Calculated properties

| formula | symmetry | case | method | remark | result | experimental value |
|---|---|---|---|---|---|---|
| MoCrC2 | P-3m1 | neutral C vacancy (site 1 of 2), 32-atom cell, from the pure elements | DFT-r2SCAN | - | E_f 0.9 eV | - |
| NbCu2 | I4/mmm | (110) surface plane, 9.6 Å thick | DFT-HSE06 | - | E_vac − E_F 4.1 eV | - |
| TiNi2Si3 | I4/mmm | Cu_Ni center (5-fold site), 1 of 16 replaced | DFT-r2SCAN | - | cell length a 3.718 Å; c-axis lattice parameter 23.15 Å; mean dopant–neighbour distance over the 5 closest atoms 2.237 Å; volumetric strain based on volume per atom 0.367 % | - |
| Fe2Rh6B | Fm-3m | Al_B center, 1 of 4 replaced | DFT-PBEsol | - | substitution energy 4.0 eV | - |
| ilmenite-type LiNbO3 | R-3 | Sb substituting for Nb, 1 in 8 | DD-RSH-CAM | - | calculated maximum gap around the Fermi energy 6.621 eV; calculated HOMO-LUMO energy gap ΔE_HL 6.621 eV | undoped LiNbO3 (R3c): optical gap = 3.83 eV (optical absorption) |
| Ag6Sn5 | C2/m | neutral V_Sn center (4-fold site), cell size N_atoms = 33 | DFT-HSE06 | - | average DOS within approximately ±0.4 eV of the Fermi level 0.307 states/eV per atom | - |
| PuOsB4 | Cmmm | neutral B vacancy (site 3 of 3), 24-atom cell | DFT-r2SCAN | not the ground state | average DOS within approximately ±0.4 eV of the Fermi level 0.437 states/eV per atom; spin polarization near E_F 49.54 %; net spin magnetic moment per cell 17.06 μB; largest atomic spin magnetic moment 4.497 μB | - |
| CaMgZn2Al2 | P-3m1 | neutral Ca-on-Mg antisite, 36-atom cell | r2SCAN+D3(BJ)-ATM | - | average DOS within approximately ±0.4 eV of the Fermi level 0.354 states/eV per atom | - |
| TiCo2NiSi2 | P2_1/m | (010) surface plane, 7.3 Å thick | DFT (LDA) | - | average DOS within approximately ±0.2 eV of the Fermi level 0.735 states/eV per atom | - |
| Mg2Ga2S5 | P-3m1 | neutral S-on-Ga antisite, 36-atom cell, from the pure elements | r2SCAN+D3(BJ) | - | E_f 3.9 eV | - |
| Ba6RhPd2Au | R3 | neutral Pd_i center, cell size N_atoms = 30 | r2SCAN+SOC | - | average DOS within approximately ±0.4 eV of the Fermi level 0.546 states/eV per atom | - |
| Ba2Au4Zn3Ga | P-4m2 | neutral H_i center, cell size N_atoms = 30 | DFT-r2SCAN | - | average DOS within approximately ±0.4 eV of the Fermi level 0.415 states/eV per atom | - |